DFT results

We ran r2SCAN+SOC on a bromine-on-magnesium substitution in pyrite-type MgO2 (1 in 8) and found that its calculated widest gap in the density of states around EF is 1.922 eV and its calculated highest occupied to lowest unoccupied eigenvalue gap is 0.832 eV. Experimentally, MgO2 (Pa-3) has an optical gap of 4.41 eV (nanostructure, UV-Vis absorption).
We ran B3LYP on a calcium-on-magnesium substitution in Zn2MgRb2Se4 (C2/m, no. 12) (1 in 4) and found that its calculated widest gap in the density of states around EF is 2.998 eV and its calculated highest occupied to lowest unoccupied eigenvalue gap is 2.998 eV.
When a selenium-on-sulfur substitution (next to 3 Ba, 2 Ca and 1 Sr) in CaSrBa2S4 (P2/m, no. 10) (6.25% Se) is calculated with DFT-PBEsol, the calculated widest gap in the density of states around EF is 1.960 eV and the calculated highest occupied to lowest unoccupied eigenvalue gap is 1.960 eV.
When WBaN3 (C2/m, no. 12) is calculated with GW (G₀W₀@r2SCAN), the calculated widest gap in the density of states around EF is 2.028 eV and the calculated highest occupied to lowest unoccupied eigenvalue gap is 2.028 eV.
We ran DFT (r2SCAN) on a boron-on-silicon substitution in Zn2SiO5 (Imm2, no. 44) (1 in 4) and found that its calculated widest gap in the density of states around EF is 3.010 eV and its calculated highest occupied to lowest unoccupied eigenvalue gap is 0.000 eV.
We ran HSE12 on a gallium-on-vanadium substitution (4-fold site) in VSc2O5 (I-4, no. 82) (1 in 5) (remark: doubtful: the run may have ended in a false, metastable or unconverged electronic or spin state) and found that its calculated widest gap in the density of states around EF is 2.688 eV and its calculated highest occupied to lowest unoccupied eigenvalue gap is 0.000 eV.
We ran hybrid DFT (HSE06) on SnCdCu2S2Se2 (C2, no. 5) (remark: doubtful) and found that its calculated widest gap in the density of states around EF is 0.963 eV.
When a germanium-on-phosphorus substitution (next to 1 B) in AlInBP3 (P3m1, no. 156) (1 in 27) is calculated with hybrid DFT (HSE06), the calculated widest gap in the density of states around EF is 0.904 eV and the calculated highest occupied to lowest unoccupied eigenvalue gap is 0.000 eV.
When Pb6S5Te (C2/m, no. 12) is calculated with HISS, the calculated widest gap in the density of states around EF is 1.063 eV and the calculated highest occupied to lowest unoccupied eigenvalue gap is 1.063 eV.
When Tl substituting for Al in chalcopyrite CuAlSe2 (I-42d) (1 in 10) is calculated with SOGGA, the calculated widest gap in the density of states around EF is 0.558 eV and the calculated highest occupied to lowest unoccupied eigenvalue gap is 0.558 eV. Experiment gives undoped CuAlSe2 (I-42d) a band gap of 2.67 eV (295 K).
When a neutral oxygen-site vacancy (next to 1 Pb, 1 Ti and 1 Zr) in TiZrPb2O6 (Cm, no. 8) (40-atom cell) is calculated with AM05 (remark: doubtful), the calculated widest gap in the density of states around EF is 1.343 eV.
When ZrHfGe2O8 (Pm, no. 6) is calculated with hybrid DFT (HSE06), the calculated widest gap in the density of states around EF is 3.861 eV and the calculated highest occupied to lowest unoccupied eigenvalue gap is 3.861 eV.
We ran DFT (r2SCAN) on a neutral Pb vacancy (next to 6 S) in Pb4S3Se (R-3m) (32-atom cell) and found that its calculated widest gap in the density of states around EF is 0.724 eV and its calculated highest occupied to lowest unoccupied eigenvalue gap is 0.000 eV.
We ran hybrid DFT (HSE06) on a neutral aluminum-site vacancy (site 3 of 4) in Al4In4PAs7 (R3m, no. 160) (48-atom cell) and found that its calculated widest gap in the density of states around EF is 0.287 eV, its calculated highest occupied to lowest unoccupied eigenvalue gap is 0.000 eV and its max. atomic spin moment ms is 0.075 μB.
We ran hybrid DFT (HSE06) on a sulfur-on-tellurium substitution (site 2 of 7) in Zn7CdSeTe7 (P1, no. 1) (1 in 14) and found that its calculated widest gap in the density of states around EF is 1.890 eV and its calculated highest occupied to lowest unoccupied eigenvalue gap is 1.890 eV.
We ran optB88-vdW on a tellurium-on-selenium substitution in ordered CdS0.5Se0.5 (P-4m2, no. 115) (1 in 8) and found that its calculated widest gap in the density of states around EF is 0.532 eV and its calculated highest occupied to lowest unoccupied eigenvalue gap is 0.532 eV.
We ran GW (G₀W₀@r2SCAN) on Te substituting for Se in MgCd2SSe2 (Cmc21) (1 in 12) and found that its calculated widest gap in the density of states around EF is 2.430 eV and its calculated highest occupied to lowest unoccupied eigenvalue gap is 2.430 eV.
We ran hybrid DFT (HSE06) on Ga2AsSb (I-42d) and found that its calculated widest gap in the density of states around EF is 0.940 eV and its calculated highest occupied to lowest unoccupied eigenvalue gap is 0.940 eV. As measured, GaAs0.5Sb0.5 (alloy, F-43m) has a band gap of 0.81 eV.
We ran WC on V2CaO6 (C2/m, no. 12) and found that its calculated widest gap in the density of states around EF is 2.817 eV and its calculated highest occupied to lowest unoccupied eigenvalue gap is 2.817 eV.
We ran hybrid DFT (HSE06) on a freestanding sheet of CrCu2S4 and found that its calculated widest gap in the density of states around EF is 1.199 eV and its calculated highest occupied to lowest unoccupied eigenvalue gap is 1.199 eV.
We ran DFT (r2SCAN) on MgRb2Cl2I2 (I4/mmm, no. 139) and found that its calculated widest gap in the density of states around EF is 4.233 eV and its calculated highest occupied to lowest unoccupied eigenvalue gap is 4.233 eV.
We ran r2SCANh on a neutral lithium interstitial defect in Cs3PS3 (R3m, no. 160) (56-atom cell) and found that its calculated widest gap in the density of states around EF is 1.820 eV, its calculated highest occupied to lowest unoccupied eigenvalue gap is 1.820 eV, its total spin magnetic moment of the cell is 1 μB and its max. atomic spin moment ms is 0.316 μB.
When a titanium-on-calcium substitution in PbCl2-type CaF2 (1 in 8) is calculated with DSH (remark: doubtful), the calculated widest gap in the density of states around EF is 6.793 eV. Experiment gives undoped CaF2 (Fm-3m) a band gap of 11.8 eV (indirect).
When Zn5HgS4Se2 (P1, no. 1) is calculated with DFT (LDA), the calculated widest gap in the density of states around EF is 0.703 eV and the calculated highest occupied to lowest unoccupied eigenvalue gap is 0.703 eV.